DFT results

formula & symmetry & system & theory & result & expt. \\
\hline
Li2TiTeO6 & P2/c & - & an independent-particle absorption spectrum (r2SCAN, shifted to HSE06's gap) & calculated height of the onset of absorption above the band gap 0.39 eV; birefringence at 589 nm 0.175; refractive index at 589 nm 2.02 & - \\
cesium pentatitanate & C2/m, #12 & gap: own, wavelength: 589, thickness: 500 & r²SCAN & calculated height of the onset of absorption above the band gap 0.04 eV; calculated Kane energy of the transition across the least direct gap 0.26 eV; refractive index at 589 nm 2.05; birefringence at 589 nm 0.131 & - \\
β-magnesium molybdate & C2/m, #12 & gap: G0W0, wavelength: 589, thickness: 500 & an independent-particle absorption spectrum (r2SCAN, shifted to G0W0's gap) & calculated height of the onset of absorption above the band gap 0.12 eV; refractive index at 589 nm 1.85; birefringence at 589 nm 0.028 & refractive index = 1.84 (powder, at 589 nm, greatest principal value, grain immersion in white light) \\
chalcostibite CuSbS2 & Pnma & gap: G0W0, wavelength: 589, thickness: 30 & an independent-particle absorption spectrum (r2SCAN+rVV10, shifted to G0W0's gap) & calculated height of the onset of absorption above the band gap 0.09 eV; refractive index at 589 nm 4.83; birefringence at 589 nm 0.706 & - \\
Ca2Hf7O16 & R-3 & gap: HSE06, wavelength: 589, thickness: 500 & an independent-particle absorption spectrum (r2SCAN, shifted to HSE06's gap) & calculated height of the onset of absorption above the band gap 0.23 eV; refractive index at 589 nm 2.04; birefringence at 589 nm 0.028 & - \\
Pb3(BO3)2 & P-1, #2 & - & an independent-particle absorption spectrum (r2SCAN, shifted to HSE06's gap) & calculated height of the onset of absorption above the band gap 0.14 eV; birefringence at 589 nm 0.224; refractive index at 589 nm 2.14 & - \\
Sr2SbCl & I4_1/amd, #141 & - & an independent-particle absorption spectrum (r2SCAN, shifted to G0W0's gap) & calculated height of the onset of absorption above the band gap 0.02 eV; birefringence at 589 nm 0.403; refractive index at 589 nm 2.69 & - \\
Ge2SeS2 & Cc, #9 & gap: HSE06, wavelength: 589, thickness: 500 & an independent-particle absorption spectrum (r2SCAN+rVV10, shifted to HSE06's gap) & calculated height of the onset of absorption above the band gap 0.33 eV; refractive index at 589 nm 2.82; birefringence at 589 nm 0.622 & - \\